DSH run on triclinic CH3N3O2Se (P-1) finished: theoretical smallest direct gap = 7.286 eV
PET-MAD-S 1.6+D3(BJ) (machine-learned potential) run on orthorhombic CH3BrClF (Pnma) finished: lowest optical phonon at the zone centre (negative if imaginary) = 29.11 cm⁻¹
TPSS run on LaAlTa2O8 (I-4) finished: hole mass (harmonic mean over directions) = 1.580 m_e
GGA-PBEsol run on tetragonal Pd4NiAgIn6 (I4/mmm) finished: formation energy = -0.4 eV/atom
HSE run on monoclinic Ca2Ag2Ni7Au (Pm) finished: density of states within about 0.4 eV of the Fermi level = 0.647 states/eV per atom
PBEsol+DMFT run on orthorhombic CoPd (Pmma), (001)-plane biaxial strain: -1.5% finished: largest lasting moment of a d shell in the paramagnet = 1.598 μB, largest instantaneous moment of a d shell = 1.881 μB, mass enhancement of the quasiparticles = 4.398
PBEsol+DMFT run on rhombohedral MoW6Al (R-3m) finished: largest lasting moment of a d shell in the paramagnet = 0.017 μB, largest instantaneous moment of a d shell = 1.705 μB, mass enhancement of the quasiparticles = 1.005
SevenNet-0 (machine-learned potential) run on orthorhombic MnFe5Ni6 (Cmmm) finished: shear modulus (Hill average) = 49.20 GPa, Young's modulus (Hill average) = 130.0 GPa, Poisson's ratio (Hill average) = 0.321, longitudinal speed of sound in a polycrystal = 4.709 km/s, transverse speed of sound in a polycrystal = 2.417 km/s, elastic Debye temperature = 359.4 K
GGA-PBEsol run on Nb5Pd (Cmmm) finished: volume = 17 Å³/atom
r²SCAN run on CoPt7 (I4/mmm) finished: net magnetic moment = 0.5 μB/atom
HSE06+D3 run on tetragonal germanium tetrachloride (I-42m), pressurized to 6 GPa finished: volume = 22 Å³/atom; vs expt.: GeCl4 (P21/c) at ambient pressure: volume = 29.76 Å³/atom (193 K, diffraction)
BEEF-vdW run on trigonal Fe5Pb (P-3m1), constrained to the Fe5Ge lattice finished: density of states within about 0.2 eV of the Fermi level = 0.739 states/eV per atom, spin polarisation near the Fermi level = -22.72 %, largest spin moment on one atom = 2.421 μB
r²SCAN run on La2Zr2O7 (Fd-3m) finished: formation energy = -3.9 eV/atom; vs expt.: formation enthalpy = -4102 kJ/mol (powder, 298 K, high-temperature oxide melt drop solution calorimetry)
HSE run on MgRuO4 (I41/a) finished: net magnetic moment = 0.3 μB/atom
PET-OMat-S (machine-learned potential) run on monoclinic HgZn5STe3Se2 (Pm) finished: bulk modulus = 47 GPa
HSE run on monoclinic Sr2BiNbO6 (C2/m) finished: theoretical band gap = 3.0 eV